Simulation summary

Within PBEsol, Zn₃STe₂ (P3m1, No. 156) is found to have a calculated minimum direct band gap of 0.366 eV.

The (1 0 0) facet of ZrO₂ (P4₂/nmc, No. 137) (9.0 Å thick film) was studied in revTPSS, where its calculated minimum direct band gap equals 3.219 eV. Experimentally, ZrO2 (tetragonal, P42/nmc) has a smallest direct gap of 5.87 eV (film, nanostructure, 5 nm layers in Al2O3 nanolaminate, Al2O3 absorption subtracted, optical transmission and reflection).

CuPt-ordered AlGaAs₂ was studied in HSE06@PBE, where its calculated minimum direct band gap equals 1.629 eV.

A nanosheet of BiSbSe₂Te (R3m, No. 160) (N = 3 layers) was studied in HSE06, where its calculated minimum direct band gap equals 0.366 eV. Experimentally, bulk BiSbSe2Te (tetradymite solid solution, R-3m) has a band gap of 0.3 eV (77 K, scanning tunneling spectroscopy).